## N2SiZn (I-42d, tetragonal)
evGW0@PBEsol results
calculated energy gap: 4.75 eV

## H6OsTh (R-3m, rhombohedral), +1% biaxial strain in the (10-10) plane
MS-B86bl results
calculated energy gap: 2.18 eV

## TeZn (P42/mnm, tetragonal)
PBEsol results
calculated energy gap: 1.35 eV
measured: TeZn (phase not stated): band gap = 2.26 eV (300 K, direct; zincblende and wurtzite not distinguished)

## ordered ZrTe0.5Se0.5 (Imma, orthorhombic)
HSE06+D3(BJ) results
calculated energy gap: 0.00 eV

## AsClSe (P3m1, trigonal), +1.5% biaxial strain in the (0001) plane
revM11 results
calculated energy gap: 5.83 eV

## AlLuMgO4 (Imma, orthorhombic), +2% uniaxial strain along [010]
HSE06 results
calculated energy gap: 4.89 eV

## LaTaO4 (I41/amd)
vdW-DF-cx results
calculated energy gap: 4.44 eV

## AlCa3 (P4/mmm, tetragonal), on the lattice of Ca3Mg
HISS results
calculated energy gap: 0.00 eV

## CdI2-type Se2Sn
r2SCAN+rVV10 results
calculated energy gap: 0.90 eV
measured: band gap = 1.0 eV (1T layered hexagonal (trigonal), optical absorption)

## ordered Ba0.5Sr0.5PdSiGe2 (Amm2, orthorhombic)
WC results
calculated energy gap: 0.00 eV

## Cr7V (I4/mmm, tetragonal)
AM05 results
calculated energy gap: 0.00 eV

## HfSi2 (P6222, hexagonal), on the lattice of VSi2
LDA (VWN) results
calculated energy gap: 0.00 eV
measured: unstrained HfSi2 (Cmcm): band gap = 0 eV (metallic, no gap)

## stannite Cu2ZnGeSe4 (I-42m), -3.6% uniaxial strain along [100], other dimensions held
PBEsol0 results
calculated energy gap: 1.64 eV
measured: unstrained Cu2ZnGeSe4 (phase not stated): band gap = 1.57 eV (300 K, direct, average or recommended value)

## AuPdSn (P4/nmm, tetragonal)
HSE06 results
calculated energy gap: 0.00 eV

## Sr3Ag2Sn2P4 (P-3m1), on the lattice of Sr3Ag2Zn2P4
rMS-RPBEl results
calculated energy gap: 0.00 eV

## ordered Ga0.25Al0.75N (Amm2, orthorhombic), -1% uniaxial strain along [100]
r2SCAN-L results
calculated energy gap: 3.46 eV
measured: Ga0.25Al0.75N (alloy, wurtzite, P63mc): band gap = 5.25 eV (film, 300 K, deep-UV photoluminescence)

## Ag3C6LiNa2 (R32, rhombohedral), +0.75% uniaxial strain along [11-20]
DD-RSH-CAM results
calculated energy gap: 4.38 eV

## ordered Sc2Hf0.5Ti0.5In3 (I4/mmm, tetragonal), +2.25% biaxial strain in the (001) plane
HSE06 results
calculated energy gap: 0.00 eV

## LiIrAs2O6 (R3)
r2SCAN results
calculated energy gap: 1.34 eV

## ClCsHORb (P1, triclinic), +1.5% biaxial strain in the (001) plane, other dimensions held
GW (G₀W₀@HSE06) results
calculated energy gap: 6.01 eV

## CuIn2Pt3 (P-3m1, trigonal), on the lattice of Pt3Ag2Cu
HSE06 results
calculated energy gap: 0.00 eV

## Al2CdSeTe3 (P1, triclinic), +3% uniaxial strain along [010]
r2SCAN+D4 results
calculated energy gap: 2.02 eV

## AlBiInP (Pmm2, orthorhombic)
r2SCAN+SOC results
remark: doubtful: so small a gap may close between the k-points
calculated energy gap: 0.03 eV

## HfO4Si (I41/a, tetragonal), on the lattice of TiSiO4
HISS results
calculated energy gap: 8.11 eV
measured: unstrained HfO4Si (amorphous): band gap = 6.0 eV